tetragonal Al3CoRh2 in No. 123 by LDA → density of states within about 0.2 eV of the Fermi level 0.336 states/eV per atom, largest spin moment on one atom 0.000 μB
monoclinic Al2AsGa2Sb3 in No. 8 by HSE06 → computed smallest direct gap 1.034 eV
rhombohedral Al2CaPt7Sr2 in No. 166, Pb at the Al position (Pb_Al), 12.5% Pb-doped by N12 → density of states within about 0.4 eV of the Fermi level 0.397 states/eV per atom
orthorhombic MgN4Sc2Sn in No. 25, neutral Sn monovacancy (V_Sn), cell size N_atoms = 32 by r2SCAN (remark: doubtful: the moment doesn't fit the electron count, so bands are partly filled on this k-mesh) → computed widest gap near the Fermi level 1.370 eV, computed gap between filled and empty levels 0.000 eV
Ta5Ru in P4/mmm, Pd substituting for Ru, 1 in 4 by HSE06 → density of states within about 0.4 eV of the Fermi level 0.629 states/eV per atom
CsCuO in I4/mmm by HSE06 → bulk modulus 25 GPa
hexagonal Ni3Pt2Y in No. 191, neutral Ni-on-Pt antisite defect (Ni_Pt), pure-element reservoirs, 36-atom supercell by PET-OMat-S (machine-learned potential) → formation energy 0.70 eV
FeIr2 in P-3m1, (11-20) surface, 6.7 Å film by PBEsol+DMFT → computed band gap 0.00 eV
HfTeH2 in R3m by LAK (remark: doubtful: it includes the strain energy of another functional's geometry) → formation energy -0.50 eV/atom
orthorhombic Sc6SnZn5 in No. 65, (010) slab, 21.3 Å thick film by LDA (VWN) → density of states within about 0.2 eV of the Fermi level 1.038 states/eV per atom
tetragonal PdRh2Ti in No. 123 by r2SCAN → density of states within about 0.4 eV of the Fermi level 0.791 states/eV per atom
α-cristobalite silicon(IV) oxide, (101) slab, 12.3 Å thick film by r2SCAN → ionization energy 8.66 eV; vs experiment: SiO2 (amorphous): ionisation energy = 9.4 eV
CdZn3S3Te in P3m1, neutral Zn vacancy (site 4 of 6), 48-atom cell by HSE12s (remark: doubtful: the moment doesn't fit the electron count, so bands are partly filled on this k-mesh) → computed widest gap near the Fermi level 0.931 eV, computed gap between filled and empty levels 0.000 eV, net spin moment of the cell 0.875 μB, largest spin moment on one atom 0.219 μB
orthorhombic As4Ga4InSb in No. 44, (010) slab, 8.3 Å thick film by r2SCAN+D3(BJ) → computed smallest direct gap 0.963 eV
hexagonal Cd2HgS3 in No. 186, neutral Cd monovacancy (V_Cd) (site 2 of 2), pure-element reservoirs, 36-atom supercell by PET-OMat-S (machine-learned potential) → formation energy 3.61 eV
monoclinic ClRhTe in No. 12, atomically thin sheet, 2L by r2SCAN+D3(BJ) → cleavage energy 0.37 J/m2
alpha-AuTi, Pb at the Ti position (Pb_Ti), substituted fraction x = 1/16 by PBEsol → density of states within about 0.4 eV of the Fermi level 0.616 states/eV per atom
monoclinic NbS3Se5W3 in No. 6, neutral Nb interstitial (Nb_i), cell size N_atoms = 24 by HSE06 (remark: doubtful: the cells may differ in a second way, such as a distortion that only some of them made, so their differences needn't come from the stated change) → density of states within about 0.4 eV of the Fermi level 0.210 states/eV per atom
tetragonal AuV8 in No. 139, (100) slab, 8.9 Å thick film by r2SCAN (remark: doubtful) → density of states within about 0.2 eV of the Fermi level 0.817 states/eV per atom, spin polarisation near the Fermi level 26.59 %, largest spin moment on one atom 2.158 μB
Sn2Se3 in R-3m, neutral Sn vacancy, 35-atom cell by rVV10 → density of states within about 0.4 eV of the Fermi level 0.447 states/eV per atom
cubic Al2CNb3 in No. 213, (001) slab, 7.1 Å thick film by HSE06 → work function 3.95 eV
monoclinic Ge2SnTe6 in No. 15, (110) slab, 8.7 Å thick film by MS1 → work function 5.21 eV
trigonal IrRu2Sc3 in No. 164, (10-10) slab, 3.9 Å thick film by r2SCAN → surface energy 2.03 J/m2
hexagonal GeNbPt in No. 187 by PBEsol → volume 15.7 Å³/atom
cubic Ga2NiPdV12 in No. 202 by r2SCAN → net magnetic moment 0.32 μB/atom
tetragonal BeGeN2 in No. 122, (110) slab, 5.9 Å thick film by HSE12 → computed band gap 3.87 eV; vs experiment: bulk BeGeN2 (Pmc21): band gap = 4.9 eV (powder, diffuse reflectance)
rhombohedral manganese disulphide (MnS2) in No. 166, atomically thin sheet, 1-layer slab by rev-vdW-DF2 → net magnetic moment 0.93 μB/atom
orthorhombic IrNi5 in No. 38, (010) slab, 7.6 Å thick film by PBEsol → density of states within about 0.2 eV of the Fermi level 1.742 states/eV per atom, spin polarisation near the Fermi level -45.94 %, largest spin moment on one atom 0.820 μB
Co2Pt, (001)-oriented film, roughly 11 Å in thickness, outermost Co sites occupied by Rh by HISS (remark: doubtful: the cells may be in different spin or electronic states, so their differences needn't come from the stated change) → work function 5.05 eV
CdHgTe2, (001)-oriented film, slab thickness of about 12 Å, surface indexed in the ordered cell by PBEsol → ionization energy 4.81 eV
2H-molybdenum(IV) selenide, Ru at the Mo position (Ru_Mo), substituted fraction x = 1/8 by SCAN+rVV10 → net spin moment of the cell 2.001 μB, largest spin moment on one atom 0.681 μB
triclinic Cu3NiO14V4 in No. 1 by AM05 (remark: doubtful: the run may have ended in a false, metastable or unconverged electronic or spin state) → net magnetic moment 0.09 μB/atom